Simulation summary

orthorhombic MgAl2S4 [Pmn21, no. 31] | DFT (r2SCAN) | bulk modulus 41 GPa
FeCoAl4 [F222] | DFT (r2SCAN) | bulk modulus 144 GPa
rhombohedral ZnAlSbSe [R3m, no. 160] | r2SCAN+rVV10 | bulk modulus 58 GPa
hexagonal Mg4Co5Ru3 [P-6m2, no. 187] | DFT (r2SCAN) | bulk modulus 137 GPa
tetragonal Rb2PdCr2Te4 [P42/nnm, no. 134] | r2SCAN+rVV10 | bulk modulus 26 GPa
orthorhombic Ti5VCrSb [Pmm2, no. 25] | DFT (r2SCAN) | bulk modulus 110 GPa
La5Cr5O14 [C2/c] | r2SCAN+U | bulk modulus 163 GPa
monoclinic Mg12Cd2Zn4Ni3O21 [Cm, no. 8] | r2SCAN+U | bulk modulus 174 GPa
tetragonal Mo2FeCoPt4 [P4/mmm, no. 123] | DFT (r2SCAN) | bulk modulus 252 GPa
trigonal K3Mg3Co5Ir4O24 [P312, no. 149] | r2SCAN+rVV10 | bulk modulus 54 GPa
tetragonal Ca2CuNiN2 [P42/mnm, no. 136] | DFT-PBEsol | bulk modulus 109 GPa
triclinic Fe2Ti8O19 [P-1, no. 2] | r2SCAN+U | bulk modulus 217 GPa
cubic Ti3MnZn2N [Fd-3m, no. 227] | DFT-PBEsol | bulk modulus 155 GPa
triclinic MoGeSiP6 [P1, no. 1] | r2SCAN+rVV10 | bulk modulus 126 GPa
monoclinic Cu3MnO4 [Cc, no. 9] | r2SCAN+U | bulk modulus 173 GPa
BaPt3O4 [Pm-3n] | DFT (r2SCAN) | bulk modulus 184 GPa
monoclinic CdZn2TeSe2 [Cc, no. 9] | r2SCAN+rVV10 | bulk modulus 57 GPa
β′-MoO3 | r2SCAN+U | bulk modulus 35 GPa
rhombohedral Hf2Ta4W7 [R-3m, no. 166] | BEEF-vdW | bulk modulus 229 GPa
monoclinic HgBrF2 [P21/c, no. 14] | DFT (r2SCAN) | bulk modulus 10 GPa
Ti13Ga3B20 [P-3m1] | DFT (r2SCAN) | bulk modulus 209 GPa
orthorhombic SrZrO3 [Pnma, no. 62] | DFT (r2SCAN) | bulk modulus 160 GPa; vs observed: bulk modulus = 157 GPa (powder, quoted from McKnight et al. and Knight and Bull)
K2TlBi2F10 [P4/m] | DFT (r2SCAN) | bulk modulus 60 GPa
rhombohedral V12Cu3Ga5N4 [R3, no. 146] | DFT (r2SCAN) | bulk modulus 222 GPa